Simulation summary

DFT-r2SCAN predicts that Al1 N3 Sc1 Y1 (P3m1, no. 156) has a lattice constant a of 3.194 Å, a lattice constant c of 7.759 Å, a density of 4.915 g/cm³, a mean distance to the nearest neighbour of 2.221 Å, a shortest distance from Al to its first shell of neighbours of 2.150 Å and a longest distance from Al to its first shell of neighbours of 2.160 Å.

MACE-MPA-0 (machine-learned potential) predicts that La3CuSnSe7 (P63) has a volume of 26.8 Å³/atom.

DFT-PBEsol gives Bi1 Ge2 Sr1 (P4/mmm, no. 123) a density of states within about 0.2 eV of the Fermi level of 0.578 states/eV per atom.

DFT-PBEsol predicts that O1 Zr2 (P-3m1, no. 164) has a resistivity times mean free path, ρλ (in the basal plane) of 24.91 10⁻¹⁶ Ω m² and a resistivity times mean free path, ρλ (along c) of 11.47 10⁻¹⁶ Ω m².

DFT-PBEsol predicts that Co5 Nb2 Rh1 (I4/mmm, no. 139) has a volume of 12.1 Å³/atom.

BLYP predicts that Mg2Cd2SeS3 (P1) has an energy of formation of -1.08 eV/atom.

DFT-r2SCAN gives La1 Ni1 Sb1 (F-43m, no. 216) a computed smallest direct gap of 1.078 eV.

TASK gives Ag1 Cu2 Fr1 Se1 Te1 (Cm, no. 8) (1 + 1 superlattice) a mean electron mass of 0.56 m_e.

DFT-PBEsol gives Ca3 Na1 Zn2 (P4mm, no. 99) a bulk modulus of 21 GPa.

B1WC predicts that ordered In0.5Ga0.5At3 (C2, no. 5) has a computed band gap of 1.42 eV.

DFT-PBEsol predicts that BeCdHgTe3 (Cm) has an energy of formation of -0.26 eV/atom.

AM05 predicts that NiAs-type MgSe (-0.75% biaxial strain in the (0001) plane) has a computed smallest direct gap of 2.352 eV. In experiments on unstrained MgSe (zincblende, F-43m), the band gap is 4.0 eV.

PET-MAD-S 1.6 (machine-learned potential) predicts that As1 Sc1 Y1 (P4/nmm, no. 129) has an energy of formation of -1.17 eV/atom.

RPA@r2SCAN predicts that TiWS3Se (P3m1) has an energy of formation of -1.06 eV/atom.

DFT-PBEsol gives SrCuPb (P63/mmc) an energy of formation of -0.25 eV/atom.

BEEF-vdW predicts that K3BP2 (C2/c) has a volume of 30.2 Å³/atom. In the lab, it shows a volume of 29.20 Å³/atom (diffraction).

AM05 predicts that Al1 Cu2 Ti1 (Fm-3m, no. 225) (+1.5% uniaxial strain along [110]) has a volume of 13.3 Å³/atom. Experiment gives unstrained Al1 Cu2 Ti1 (Fm-3m) a volume of 13.66 Å³/atom (diffraction).

DFT (LDA) gives In4 La1 Y1 (F-43m, no. 216) a volume of 24.6 Å³/atom.

MACE-MPA-0 (machine-learned potential) predicts that N3 O1 S2 Sc6 (C2/m, no. 12) has a volume of 13.2 Å³/atom.

DFT-r2SCAN gives As1 Nb3 Si5 (C2, no. 5) (on the lattice of Nb3Ge5As) (remark: without LO-TO splitting) a top optical phonon of 348 cm-1.

PET-MAD-S 1.6 (machine-learned potential) predicts that Au2 Zn3 (P-3m1, no. 164) has an energy of formation of -0.21 eV/atom.

MS2 gives Cu3Au-type CrPt3 (+2.25% biaxial strain in the (110) plane) a volume of 14.8 Å³/atom. When unstrained CrPt3 (Pm-3m) is measured, the volume is 14.52 Å³/atom (diffraction).

DFT-HSE06 predicts that KTl2TaSe4 (I-42m) has a computed band gap of 2.91 eV.

PBEsol+D3(BJ) gives BaCu3O4 (Cmmm) (+1% biaxial strain in the (010) plane) a density of states within about 0.2 eV of the Fermi level of 0.334 states/eV per atom, a spin polarisation near the Fermi level of 0.63 % and a largest spin moment on one atom of 0.216 μB.

rev-vdW-DF2 gives TiNb (Fd-3m) a volume of 17.4 Å³/atom.

DFT-r2SCAN gives In2O3 (Pbcn) (+1.5% biaxial strain in the (001) plane) an energy relative to the unstrained cell of 5.155 meV/atom and a mean in-plane stress, positive in tension of 4.394 GPa.

DFT-PBEsol predicts that Cr1 Cu8 (I4/mmm, no. 139) has an elastic constant C13 of 140.4 GPa, an elastic constant C33 of 197.4 GPa, an elastic constant C44 of 89.83 GPa, a largest spin moment on one atom of 3.172 μB, a Poisson's ratio (Hill average) of 0.342 and a longitudinal speed of sound in a polycrystal of 5.139 km/s.

DFT (LDA) predicts that Br1 Cl1 I2 K2 Mg1 (Immm, no. 71) has a mean electron mass of 0.35 m_e.

PBEsol+DMFT gives Ta1 Ti2 Zr1 (Fm-3m, no. 225) a largest lasting moment of a d shell in the paramagnet of 0.384 μB, a largest instantaneous moment of a d shell of 1.678 μB and a mass enhancement of the quasiparticles of 1.214.

DFT-r2SCAN gives C2 Mo1 Ta2 W1 (Pm, no. 6) a volume of 13.1 Å³/atom.

DFT-r2SCAN predicts that ordered Zr0.25Ti0.75S2 (R-3m, no. 166) has an energy of formation of -1.57 eV/atom.

DFT-PBEsol predicts that H6 Lu1 Rh1 (R-3m, no. 166) has an elastic constant C13 of 51.95 GPa, an elastic constant C33 of 142.7 GPa, an elastic constant C44 of 38.49 GPa, a Poisson's ratio (Hill average) of 0.263, a longitudinal speed of sound in a polycrystal of 4.480 km/s and a transverse speed of sound in a polycrystal of 2.539 km/s.